Simulation summary

| compound | space group | system | method | remark | result | expt. |
|---|---|---|---|---|---|---|
| Pd8Bi3P | Cm | - | DFT-PBEsol | doubtful: the cell and its end members may not have kept one structure | formation energy referenced to the Cmc21 phases of Pd2P and Pd2Bi -13.80 meV per atom | - |
| Sr2Ir2CuSi3 | Amm2 | (010) surface, 4.2 Å film | DFT-r2SCAN | - | nearest-neighbor distance averaged over all atoms 2.521 angstrom; slab thickness d between the centres of the outermost atoms 3.630 angstrom; closest atom–atom distance 2.334 angstrom | - |
| Pb2Ti4O9F2 | C2/m | - | DFT-r2SCAN | - | unit cell dimension a 14.77 angstrom; length of lattice vector b 3.825 angstrom; c-axis lattice parameter 10.27 angstrom; density ρ 6.168 g/cm3; nearest-neighbor distance averaged over all atoms 1.990 angstrom; ∠(a, c) of the conventional cell 133.0 deg | a = 14.63, b = 3.83 Å (powder, synchrotron X-ray Rietveld refinement, on the paper's own axes) |
| Sc2AlSi2 | P4/mbm | Ge substituting for Al, 1 in 6 | DFT-r2SCAN | - | substitution energy E_sub 0.98 eV | - |
| ZnBi2F8 | C2/m, monoclinic | - | DFT-r2SCAN | - | cell volume per atom 14.4 Å^3/atom | - |
| Ni2SeTe2 | P-1, triclinic | - | PBEsol+DMFT | - | calculated energy gap 0.00 eV | - |
| LaCN2F | - | thin film exposing the (110) face, slab thickness of about 13 Å, surface indexed in the ordered cell | DFT-PBEsol | - | unit cell dimension a 6.413 angstrom; length of lattice vector b 6.663 angstrom; nearest-neighbor distance averaged over all atoms 1.684 angstrom; height difference Δz between the highest and lowest atoms 11.90 angstrom | - |
| Hf2ZrTiS8 | P3m1 | neutral S vacancy (site 6 of 8), 36-atom cell, from the pure elements | vdW-DF-C09 | doubtful: it includes the strain energy of another functional's geometry | formation energy E_f 2.15 eV | - |
| AlGa2PAs2 | C2/m, monoclinic | - | DFT-HSE06 | - | calculated energy gap 0.00 eV | - |
| AgBiSBr2 | Cmcm, orthorhombic | As incorporated on the S sublattice, substitution level 1/6 | HSE06+D3(BJ) | doubtful: it includes the strain energy of another functional's geometry | substitution energy E_sub 1.90 eV | - |
| rhombohedral KNbO3 | R3m | - | MS1 | - | calculated largest spacing between adjacent energy levels near the Fermi level 2.670 eV; calculated HOMO-LUMO gap 2.670 eV | - |
| Ni2SnAs(001) surface | Pmmn, orthorhombic | 6.5 Å slab | DFT (LDA) | doubtful | near-Fermi-level density of states (DOS, window half-width ≈ 0.2 eV) 0.675 states/eV per atom | - |
| HfSn3S2Se6 | P2/m | Cl substituting for S, 1 in 4 | r2SCAN+D3(BJ) | - | substitution energy E_sub -0.60 eV | - |
| W2TiSiC4(11-20) surface | P3m1, trigonal | 6.4 Å slab | optPBE-vdW | doubtful: the cells may differ in a second way, such as a distortion that only some of them made, so their differences needn't come from the stated change | near-Fermi-level density of states (DOS, window half-width ≈ 0.2 eV) 0.307 states/eV per atom | - |
| MgScPd4Ga2 | R-3m | neutral Sc vacancy, 32-atom cell, from the pure elements | r2SCAN+D3(BJ)-ATM | - | formation energy E_f 2.71 eV | - |
| EuPtSi | P213 | - | TASK | - | near-Fermi-level density of states (DOS, window half-width ≈ 0.4 eV) 2.305 states/eV per atom; spin polarization around the Fermi energy 92.30 %; maximum site-projected spin moment 6.495 μB | - |